Computed values

formula & symmetry & case & observed & method & remark & result \\
\hline
T2-MgAl$_{2}$C$_{2}$ & P$\bar{3}$m1 & - & - & PW91 & - & direction-averaged hole mass m$_{h}$ (harmonic mean) 0.617 m_0 \\
fluorite calcium fluoride & - & - & - & DFT-PBE & - & direction-averaged hole mass m$_{h}$ (harmonic mean) 1.960 m_0 \\
AlB$_{2}$N$_{3}$ & I$\bar{4}$m2 & - & - & DFT-PBEsol & doubtful & direction-averaged hole mass m$_{h}$ (harmonic mean) 0.783 m_0 \\
soda niter (sodium nitrate) & - & at 5 GPa & - & SCAN & doubtful & direction-averaged hole mass m$_{h}$ (harmonic mean) 6.277 m_0 \\
B1 strontium oxide & - & +2.25% biaxial strain in the (001) plane, other dimensions held & - & DFT-PBEsol & - & direction-averaged hole mass m$_{h}$ (harmonic mean) 0.846 m_0; strain energy 11.06 meV per atom; mean in-plane stress σ$_{∥}$ (positive = tensile) 4.482 GPa \\
MgCd2Te3 & I-4m2 & - & - & DFT-PBEsol & - & direction-averaged hole mass m$_{h}$ (harmonic mean) 0.231 m_0; G$_{Hill}$ 13.20 GPa; VRH-averaged elastic modulus E 35.64 GPa; C$_{11}$ 61.82 GPa; C$_{12}$ 24.08 GPa \\
cesium silver antimony chloride double perovskite & Fm$\bar{3}$m & at 4 GPa & - & DFT-PBEsol & - & direction-averaged hole mass m$_{h}$ (harmonic mean) 0.306 m_0 \\
GaB$_{2}$N$_{2}$P & I$\bar{4}$m2 & +2.4% biaxial strain in the (001) plane & - & DFT-r2SCAN & - & direction-averaged hole mass m$_{h}$ (harmonic mean) 0.360 m_0; strain energy 13.31 meV per atom; mean in-plane stress σ$_{∥}$ (positive = tensile) 9.087 GPa \\
magnesium oxide (MgO) & - & +1.6% uniaxial strain along [001] & - & rev-vdW-DF2 & - & direction-averaged hole mass m$_{h}$ (harmonic mean) 0.851 m_0; strain energy 1.735 meV per atom; uniaxial tensile stress (negative in compression) 3.588 GPa \\
rock-salt magnesium sulfide & Fm$\bar{3}$m & - & - & rev-vdW-DF2 & - & direction-averaged hole mass m$_{h}$ (harmonic mean) 0.500 m_0 \\
TiNiSi & F$\bar{4}$3m & - & - & DFT-PBEsol & - & direction-averaged hole mass m$_{h}$ (harmonic mean) 1.149 m_0; G$_{Hill}$ 100.1 GPa; VRH-averaged elastic modulus E 251.2 GPa; C$_{11}$ 288.4 GPa; C$_{12}$ 111.5 GPa \\
cubic potassium tantalate & - & -2.4% biaxial strain in the (001) plane & - & SCAN & doubtful & direction-averaged hole mass m$_{h}$ (harmonic mean) 1.438 m_0 \\
Ba$_{2}$BeN$_{2}$ & I4/mmm & - & - & TPSS & doubtful & direction-averaged hole mass m$_{h}$ (harmonic mean) 0.892 m_0 \\
OsAs2 & Pnnm & on the lattice of FeAs2 & - & DFT-PBE & doubtful & direction-averaged hole mass m$_{h}$ (harmonic mean) 1.302 m_0 \\
villiaumite (sodium fluoride) & - & - & - & mBJ & doubtful & direction-averaged hole mass m$_{h}$ (harmonic mean) 4.410 m_0 \\
zinc-blende cadmium sulfide & - & -1.2% biaxial strain in the (001) plane & unstrained CdS (phase not stated): hole mass = 0.8 m_e (weighted average) & PBEsol+D3 & - & direction-averaged hole mass m$_{h}$ (harmonic mean) 0.300 m_0; strain energy 1.042 meV per atom; mean in-plane stress σ$_{∥}$ (positive = tensile) -0.597 GPa \\
aluminum nitride (AlN) & - & +1% biaxial strain in the (0001) plane & unstrained AlN (P63mc): shear modulus = 135 GPa (isotropic average of measured elastic constants), Young's modulus = 320 GPa (ceramic, hot isostatically pressed), C12 = 140 GPa; unstrained AlN (wurtzite, P63mc): C11 = 410 GPa (300 K) & DFT-PBEsol & - & direction-averaged hole mass m$_{h}$ (harmonic mean) 0.641 m_0; G$_{Hill}$ 117.8 GPa; VRH-averaged elastic modulus E 292.9 GPa; C$_{11}$ 362.5 GPa; C$_{12}$ 123.2 GPa \\
3C-SiC & F-43m & +2% uniaxial strain along [110], other dimensions held & unstrained SiC (3C, F-43m): hole mass = 0.45 m_e & DFT-PBEsol & - & direction-averaged hole mass m$_{h}$ (harmonic mean) 0.487 m_0; strain energy 5.773 meV per atom; uniaxial tensile stress (negative in compression) 9.571 GPa \\
InGaAlN$_{3}$ & P3m1 & - & - & DFT (LDA) & doubtful & direction-averaged hole mass m$_{h}$ (harmonic mean) 0.402 m_0 \\
ordered LiI$_{0.75}$Br$_{0.25}$ & Pm$\bar{3}$m & - & - & DFT-PBEsol & - & direction-averaged hole mass m$_{h}$ (harmonic mean) 0.815 m_0; G$_{Hill}$ 15.51 GPa; VRH-averaged elastic modulus E 38.17 GPa; maximum phonon frequency at Γ (simulation cell) 209.7 1/cm; VRH Poisson's ratio 0.231; polycrystalline longitudinal sound velocity 3.266 km/s \\
zinc-blende AlAs & F-43m & - & - & DFT (LDA) & - & direction-averaged hole mass m$_{h}$ (harmonic mean) 0.223 m_0 \\
rock-salt calcium sulfide & - & +1.2% uniaxial strain along [001] & - & PBE+D3(BJ) & - & direction-averaged hole mass m$_{h}$ (harmonic mean) 0.492 m_0; strain energy 1.321 meV per atom; uniaxial tensile stress (negative in compression) 1.544 GPa \\
HfSiC$_{2}$ & R3m & - & - & DFT-r2SCAN & doubtful & direction-averaged hole mass m$_{h}$ (harmonic mean) 1.095 m_0 \\
AlSb & F-43m & +5.4% shear strain between [001] and [110] & unstrained AlSb (F-43m): hole mass = 0.39 m_e & PW91 & - & direction-averaged hole mass m$_{h}$ (harmonic mean) 0.182 m_0 \\